With Boltzmann equation in r2SCAN, we obtain for lithium aluminate in P-4m2, #115 (temperature: 300, grain: 20) a BTE-calculated mean phonon thermal conductivity κ_ph at 300 K using the r²SCAN functional of 81.05 W/m-K, a minimum principal component of κ_ph(300 K) from the BTE at the r²SCAN level of 31.36 W/m-K, an anisotropy factor κ_lat(max)/κ_lat(min) at T = 300 K from the BTE with the r2SCAN meta-GGA of 3.38, a mean relative phonon linewidth at 300 K (BTE, r2SCAN) of 0.44 %, a relative coherence contribution to the lattice thermal conductivity at 300 K (BTE, r2SCAN) of 0.21 % and an isotropically averaged lattice contribution to the thermal conductivity for a crystallite size of 20 nm at 300 K (DFT, r2SCAN) of 23.7 W/m-K. Experiment gives LiAlO2 (P41212) a thermal conductivity of 13.5 W/(m K) (300 K, experimental value quoted from Ortiz et al.).
Calculations on Ge2Si5As in P-3m1, #164 (temperature: 300) with Boltzmann equation in r2SCAN+D4 yield a BTE-calculated mean phonon thermal conductivity κ_ph at 300 K using the r²SCAN functional of 32.21 W/m-K, a lattice thermal conductivity along the least conductive direction at 300 K (dispersion-corrected r2SCAN) of 2.57 W/m-K, an anisotropy factor κ_lat(max)/κ_lat(min) at T = 300 K from the BTE with the r2SCAN meta-GGA of 18.27, a mean relative phonon linewidth at 300 K (dispersion-corrected r2SCAN) of 0.3 % and a relative coherence contribution to the lattice thermal conductivity at 300 K (BTE, r2SCAN) of 1.00 %.
Calculations on KTlIn2Se4 in I422, #97 (temperature: 300) with Boltzmann equation in r2SCAN+rVV10 yield a BTE-calculated mean phonon thermal conductivity κ_ph at 300 K using the r²SCAN functional of 1.00 W/m-K, a minimum principal component of κ_ph(300 K) from the BTE at the r²SCAN level of 0.54 W/m-K, an anisotropy factor κ_lat(max)/κ_lat(min) at T = 300 K from the BTE with the r2SCAN meta-GGA of 3.54, a mean relative phonon linewidth at 300 K (BTE, r2SCAN) of 3.80 % and a relative coherence contribution to the lattice thermal conductivity at 300 K (BTE, r2SCAN) of 8.00 %.
Calculations on Pb4Sn2SbAsO13 in C2, #5 (temperature: 300) with Boltzmann equation in r2SCAN yield a BTE-calculated mean phonon thermal conductivity κ_ph at 300 K using the r²SCAN functional of 1.33 W/m-K, a minimum principal component of κ_ph(300 K) from the BTE at the r²SCAN level of 1.23 W/m-K, an anisotropy factor κ_lat(max)/κ_lat(min) at T = 300 K from the BTE with the r2SCAN meta-GGA of 1.20, a mean relative phonon linewidth at 300 K (r2SCAN) of 3.9 % and a relative coherence contribution to the lattice thermal conductivity at 300 K (r2SCAN) of 48 %.
Calculations on Sr2CdSb2 in Cmc21, #36 (temperature: 300) with Boltzmann equation in r2SCAN+rVV10 yield a BTE-calculated mean phonon thermal conductivity κ_ph at 300 K using the r²SCAN functional of 1.33 W/m-K, a minimum principal component of κ_ph(300 K) from the BTE at the r²SCAN level of 1.06 W/m-K, an anisotropy factor κ_lat(max)/κ_lat(min) at T = 300 K from the BTE with the r2SCAN meta-GGA of 1.68, a mean relative phonon linewidth at 300 K (BTE, r2SCAN) of 2.34 % and a relative coherence contribution to the lattice thermal conductivity at 300 K (BTE, r2SCAN) of 10.65 %.
With Boltzmann equation in r2SCAN, we obtain for LiGaGe2N4 in Pmn21, #31 (temperature: 300) a BTE-calculated mean phonon thermal conductivity κ_ph at 300 K using the r²SCAN functional of 65.98 W/m-K, a smallest principal value of the lattice thermal conductivity tensor at 300 K calculated with the r²SCAN functional of 52.5 W/m-K, an anisotropy factor κ_lat(max)/κ_lat(min) at T = 300 K from the BTE with the r2SCAN meta-GGA of 1.43, a mean relative phonon linewidth at 300 K (BTE, r2SCAN) of 0.33 % and a relative coherence contribution to the lattice thermal conductivity at 300 K (BTE, r2SCAN) of 0.22 %.
Calculations on ZnBe31O32 in P3m1, #156 (temperature: 300) with Boltzmann equation in r2SCAN yield a BTE-calculated mean phonon thermal conductivity κ_ph at 300 K using the r²SCAN functional of 91.42 W/m-K, a smallest principal value of the lattice thermal conductivity tensor at 300 K calculated with the r²SCAN functional of 60.4 W/m-K, an anisotropy factor κ_lat(max)/κ_lat(min) at T = 300 K from the BTE with the r2SCAN meta-GGA of 2.54 and a mean relative phonon linewidth at 300 K (BTE, r2SCAN) of 0.22 %.
Calculations on ordered CdSb0.75As0.25 in P21, #4 (temperature: 300) with Boltzmann equation in r2SCAN+rVV10 yield a BTE-calculated mean phonon thermal conductivity κ_ph at 300 K using the r²SCAN functional of 0.89 W/m-K, a minimum principal component of κ_ph(300 K) from the BTE at the r²SCAN level of 0.76 W/m-K, an anisotropy factor κ_lat(max)/κ_lat(min) at T = 300 K from the BTE with the r2SCAN meta-GGA of 1.43, a mean relative phonon linewidth at 300 K (BTE, r2SCAN) of 4.70 % and a relative coherence contribution to the lattice thermal conductivity at 300 K (BTE, r2SCAN) of 16.00 %.
Calculations on calcite-type chromium borate (temperature: 300) with Boltzmann equation in r2SCAN (remark: without scattering by spins) yield a BTE-calculated mean phonon thermal conductivity κ_ph at 300 K using the r²SCAN functional of 48.99 W/m-K, a smallest principal value of the lattice thermal conductivity tensor at 300 K calculated with the r²SCAN functional of 45.5 W/m-K and an anisotropy factor κ_lat(max)/κ_lat(min) at T = 300 K from the BTE with the r2SCAN meta-GGA of 1.12.
With Boltzmann equation in r2SCAN, we obtain for Cu7AgP16 in P1 (temperature: 300) a BTE-calculated mean phonon thermal conductivity κ_ph at 300 K using the r²SCAN functional of 0.72 W/m-K, a minimum principal component of κ_ph(300 K) from the BTE at the r²SCAN level of 0.59 W/m-K, an anisotropy factor κ_lat(max)/κ_lat(min) at T = 300 K from the BTE with the r2SCAN meta-GGA of 1.58, a mean relative phonon linewidth at 300 K (BTE, r2SCAN) of 5.00 % and a relative coherence contribution to the lattice thermal conductivity at 300 K (BTE, r2SCAN) of 37.00 %.
With Boltzmann equation in r2SCAN, we obtain for magnesium antimonide in I-42d, #122 (temperature: 300) a BTE-calculated mean phonon thermal conductivity κ_ph at 300 K using the r²SCAN functional of 4.20 W/m-K, a minimum principal component of κ_ph(300 K) from the BTE at the r²SCAN level of 3.80 W/m-K, an anisotropy factor κ_lat(max)/κ_lat(min) at T = 300 K from the BTE with the r2SCAN meta-GGA of 1.16, a mean relative phonon linewidth at 300 K (BTE, r2SCAN) of 1.39 % and a relative coherence contribution to the lattice thermal conductivity at 300 K (BTE, r2SCAN) of 3.34 %. Measurements on Mg3Sb2 (P-3m1) find a thermal conductivity of 2.08 W/(m K) (295 K).
Calculations on TiNb3O6 in R-3, #148 (temperature: 300) with Boltzmann equation in r2SCAN yield a BTE-calculated mean phonon thermal conductivity κ_ph at 300 K using the r²SCAN functional of 12.11 W/m-K, a minimum principal component of κ_ph(300 K) from the BTE at the r²SCAN level of 11.42 W/m-K, an anisotropy factor κ_lat(max)/κ_lat(min) at T = 300 K from the BTE with the r2SCAN meta-GGA of 1.18, a mean relative phonon linewidth at 300 K (BTE, r2SCAN) of 1.17 % and a relative coherence contribution to the lattice thermal conductivity at 300 K (BTE, r2SCAN) of 2.67 %.
With Boltzmann equation in r2SCAN, we obtain for CsRb4GeAs3 in Pnma (temperature: 300) a BTE-calculated mean phonon thermal conductivity κ_ph at 300 K using the r²SCAN functional of 0.37 W/m-K, a minimum principal component of κ_ph(300 K) from the BTE at the r²SCAN level of 0.28 W/m-K, an anisotropy factor κ_lat(max)/κ_lat(min) at T = 300 K from the BTE with the r2SCAN meta-GGA of 1.71, a mean relative phonon linewidth at 300 K (r2SCAN) of 4.6 % and a relative coherence contribution to the lattice thermal conductivity at 300 K (r2SCAN) of 37 %.
Calculations on HfSnO4 in Cmmm (temperature: 300) with Boltzmann equation in r2SCAN yield a BTE-calculated mean phonon thermal conductivity κ_ph at 300 K using the r²SCAN functional of 32.87 W/m-K, a smallest principal value of the lattice thermal conductivity tensor at 300 K calculated with the r²SCAN functional of 25.3 W/m-K, an anisotropy factor κ_lat(max)/κ_lat(min) at T = 300 K from the BTE with the r2SCAN meta-GGA of 1.84, a mean relative phonon linewidth at 300 K (BTE, r2SCAN) of 1.04 % and a relative coherence contribution to the lattice thermal conductivity at 300 K (BTE, r2SCAN) of 0.95 %.
With Boltzmann equation in r2SCAN, we obtain for pyrochlore yttrium pyrogermanate (temperature: 300) a BTE-calculated mean phonon thermal conductivity κ_ph at 300 K using the r²SCAN functional of 7.69 W/m-K, a minimum principal component of κ_ph(300 K) from the BTE at the r²SCAN level of 7.69 W/m-K, an anisotropy factor κ_lat(max)/κ_lat(min) at T = 300 K from the BTE with the r2SCAN meta-GGA of 1.00, a mean relative phonon linewidth at 300 K (BTE, r2SCAN) of 2.32 % and a relative coherence contribution to the lattice thermal conductivity at 300 K (BTE, r2SCAN) of 7.63 %.
With Boltzmann equation in r2SCAN, we obtain for dicalcium silicide in Fm-3m, #225 (temperature: 300) a BTE-calculated mean phonon thermal conductivity κ_ph at 300 K using the r²SCAN functional of 9.00 W/m-K, a minimum principal component of κ_ph(300 K) from the BTE at the r²SCAN level of 9.00 W/m-K, an anisotropy factor κ_lat(max)/κ_lat(min) at T = 300 K from the BTE with the r2SCAN meta-GGA of 1.00, a mean relative phonon linewidth at 300 K (r2SCAN) of 2.1 % and a relative coherence contribution to the lattice thermal conductivity at 300 K (BTE, r2SCAN) of 2.16 %.